Computed values

tetragonal Ga3AsSb2 (I-4m2) was studied in AM05 (remark: doubtful: it includes the strain energy of another functional's geometry), where its ΔHf equals -0.17 eV per atom. Within DFT (PBE), trigonal NbNBr (P3m1) (remark: doubtful: it includes the strain energy of another functional's geometry) is found to have a ΔHf of -0.47 eV per atom. monoclinic ZrTi3Si4 (Pm) was studied in PET-OMAD-S (machine-learned potential), where its ΔHf equals -0.88 eV per atom. Within SevenNet-0 (machine-learned potential), trigonal YScAlN3 (P3m1) is found to have a ΔHf of -1.50 eV per atom. monoclinic YCo2Au2As2 (Pm) was studied in DFT (PBE) (remark: doubtful: it includes the strain energy of another functional's geometry), where its ΔHf equals -0.30 eV per atom. Within AM05, cubic SnPb3Se4 (Pm-3m) is found to have a ΔHf of -0.50 eV per atom. Within DFT (PBE), 3C-SiC (F-43m) (remark: doubtful: it includes the strain energy of another functional's geometry) is found to have a ΔHf of -0.27 eV per atom. Experimentally, it has a formation enthalpy of -65.3 kJ/mol (cubic, beta, 298.15 K). GeSi2N4 (P21/m) was studied in DFT-LDA (remark: doubtful: it includes the strain energy of another functional's geometry), where its ΔHf equals -1.14 eV per atom. monoclinic Pd2GeSi (P21) was studied in PET-MAD-S 1.6 (machine-learned potential), where its ΔHf equals -0.32 eV per atom. Within MACE-MPA-0 (machine-learned potential), monoclinic Fe2CoPt2MnNi2 (C2/m) is found to have a ΔHf of -0.12 eV per atom. GaAlO3 (R32) was studied in DFT (PBEsol) (remark: doubtful: it includes the strain energy of another functional's geometry), where its ΔHf equals -2.47 eV per atom. HfZrBr4Cl4 (P2) was studied in optB88-vdW, where its ΔHf equals -1.96 eV per atom. Within DFT (PBEsol), rhombohedral Pb5Se4Te (R-3m) is found to have a ΔHf of -0.50 eV per atom. monoclinic Ba2Se3S (Pc) was studied in MACE-MPA-0+D3(BJ) (machine-learned potential), where its ΔHf equals -1.46 eV per atom. Pd4Te5S3 (R3) was studied in MACE-MPA-0 (machine-learned potential), where its ΔHf equals -0.25 eV per atom. rhombohedral InGaScAlO6 (R3) was studied in SevenNet-l3i5 (machine-learned potential), where its ΔHf equals -2.42 eV per atom. hexagonal Ti6BSi2 (P-62m) was studied in DFT (PBEsol), where its ΔHf equals -0.71 eV per atom. Within MACE-MPA-0 (machine-learned potential), orthorhombic Pb2LaNbO6 (Pmm2) is found to have a ΔHf of -2.32 eV per atom. Tm2CdS4 thiospinel was studied in DFT-LDA, where its ΔHf equals -1.55 eV per atom. Within r2SCAN+D3(BJ), orthorhombic PbGeO4 (Pmn21) (remark: doubtful: it includes the strain energy of another functional's geometry) is found to have a ΔHf of -1.35 eV per atom. Within DFT-LDA, 1T-TaS2 is found to have a ΔHf of -1.22 eV per atom. As measured, TaS2 (P63/mmc) has a formation enthalpy of -354 kJ/mol (powder, Kubaschewski's thermochemical tables). Ruddlesden-Popper Rb2CdCl4 was studied in PBE+D3(BJ) (remark: doubtful: it includes the strain energy of another functional's geometry), where its ΔHf equals -1.73 eV per atom. Within PET-MAD-S 1.6+D3(BJ) (machine-learned potential), Sn2GeS2Se4 (Cm) is found to have a ΔHf of -0.38 eV per atom. Within r2SCAN meta-GGA, monoclinic SnBiSbTe4 (P2) is found to have a ΔHf of -0.13 eV per atom.